orthorhombic Hf3TiSi8 (space group #21) | PBE | Hf–neighbour distance averaged over the 10 closest atoms: 2.796 Å
(100) tetragonal Ga2AlBi3 surface (space group #119), thickness t = 9.0 Å | PBE | electron affinity χ: 3.92 eV
monoclinic AlInGa4As6 (space group #8), Sn_As defect (site 3 of 4), substituted fraction x = 1/18 | PBEsol | lattice constant a: 7.075 Å | b lattice parameter: 12.15 Å | unit-cell edge length c: 7.087 Å | ⟨d⟩ from the doped site to its 4 NNs: 2.605 Å | relative change in mean atomic volume: 1.437 %
rhombohedral In3GaC6N12 (space group #146) | PBEsol | average high-frequency dielectric constant: 4.284 | zero-frequency electronic refractive index (directional average): 2.070 | Δn (ne − no): 0.665
hexagonal RbF (rubidium fluoride) (space group #194), V_Rb^0 defect, F-rich case, periodic cell with 32 atoms | SevenNet-l3i5 (machine-learned potential) | E_form: -1.58 eV
GeSi2N4 (space group Cc), Al substituting for Ge, 1 in 4 | PET-OMat-S (machine-learned potential) | substitution energy: -1.70 eV
MgLaAuAl (space group F-43m) | optB88-vdW | density of states within about 0.4 eV of the Fermi energy: 0.446 states/eV per atom
RuFe (space group Pm-3m) | vdW-DF-cx | density of states within about 0.2 eV of the Fermi energy: 1.427 states/eV per atom | mean Fermi velocity ⟨vF⟩: 3.642 10⁵ m/s | spin polarization near EF: -16.60 % | highest spin moment of any atom: 2.469 μ_B
1T-PtSe2 (space group P-3m1), sheet, 1 layer | r2SCAN+D3(BJ) | valence band maximum below the vacuum level: 5.93 eV
(010) orthorhombic WGeSi surface (space group #42), thickness t = 7.0 Å | PBE | work function Φ: 4.35 eV
(11-20) rhombohedral AlBAs2 surface (space group #160), thickness t = 7.4 Å | PBEsol | average nearest-neighbour interatomic distance: 2.148 Å | film thickness (nucleus to nucleus): 6.546 Å | shortest nearest-neighbor distance: 2.047 Å
ZrTiAs2 (space group P-6m2), Sn substituting for As (next to 6 Zr), 1 in 16 | PET-OMAD-S (machine-learned potential) | substitution energy: 1.64 eV
monoclinic CdHgZn2Se2S2 (space group #6), In_Hg defect, substituted fraction x = 1/4 | PBE (remark: doubtful: it includes the strain energy of another functional's geometry) | substitution energy: -0.28 eV
cubic NiPS (space group #198), Br_S defect, substituted fraction x = 1/8 | PBE | substitution energy: 1.26 eV
roquesite (copper indium sulfide) | PBEsol | atomic volume: 20.8 Å3/atom [experiment: volume = 21.20 Å³/atom (diffraction)]
TiReS4, Bi substituting for Re in a sheet, under -0.75% of biaxial strain in its plane, 25% Bi | PBE (remark: doubtful: the average over energy may be far from the value at the Fermi level itself, and can even change the other way) | density of states within about 0.4 eV of the Fermi energy: 0.352 states/eV per atom